DFT results

compound; symmetry; case; experimental value; functional; average volume per atom [Å³/atom]
Ca3Ga2P4; Pnnm; -; -; r²SCAN; 22.0
CsCl-type LaZn; Pm-3m; -; volume 26.37 Å³/atom (diffraction); r²SCAN; 26.4
SSc2Se2; R-3m; -; -; r²SCAN+rVV10; 22.9
Pd6Se; P4/mmm; -; -; GGA-PBEsol; 15.5
ordered Ge0.5Si0.5; R-3m; -; -; r²SCAN; 21.4
rubidium tantalate; R3m; -; RbTaO3 (C2/m): volume 16.53 Å³/atom (diffraction); HSE; 13.2
B16Mo19Si5; P-4m2; -; -; r²SCAN; 10.9
CuGeK; P213; -; -; r²SCAN; 24.2
GeS5Sc6; P6322; -; -; GGA-PBEsol; 17.8
Ti5Re3OsPd; Pm; -; -; r²SCAN; 15.0
RbAlTiO4; Pna21; -; -; r²SCAN+rVV10; 16.6
Po2Zr; P-3m1; -; -; r²SCAN+D4; 33.8
Gd4O23Y12; P1; -; -; r²SCAN; 15.6
Fe2Rh3Zn; P-3m1; -; -; r²SCAN; 13.3
thallium antimony telluride; R-3m; -; volume 32.93 Å³/atom (diffraction); r²SCAN+rVV10; 33.3
BiIn2S4; Imma; -; -; r²SCAN+rVV10; 25.6
Nb6PbTe; Cmcm; -; -; r²SCAN; 22.1
CdHgN8Ti9Zn2; P2/m; -; -; r²SCAN; 11.5
GeRu2V; Fm-3m; -; -; r²SCAN; 13.4
B2Ba3O12Ti3; P31m; -; B2Ba3O12Ti3 (P-62m): volume 13.03 Å³/atom (diffraction); r²SCAN; 12.9
LiMoN2; R3m; -; -; r²SCAN; 9.6
CHf3Si2; Cmmm; -; -; r²SCAN; 15.7
As2CsPd2; C2/m; -; -; r²SCAN; 26.7
Ga15IrO40Sn7Ti; P1; -; -; r²SCANh; 11.9
Be6Hg32RuSbSe40; P2; -; -; r²SCAN+rVV10; 26.6
CdLa3LiO6; R-3c; -; -; r²SCAN0; 13.4
Co2HfSi; Fm-3m; -; -; r²SCAN; 13.0
NaSe4SnSr4; I-4; -; -; r²SCAN; 30.9
RhPt2; P-3m1; -; -; r²SCAN+rVV10; 14.7
AlRu2W; Fm-3m; spin polarisation off; -; r²SCAN; 14.1
Fe3Mn2Zn; P4/mmm; -; -; r²SCAN; 12.9
CsPa6Te2; I4/mmm; -; -; r²SCAN+rVV10; 27.9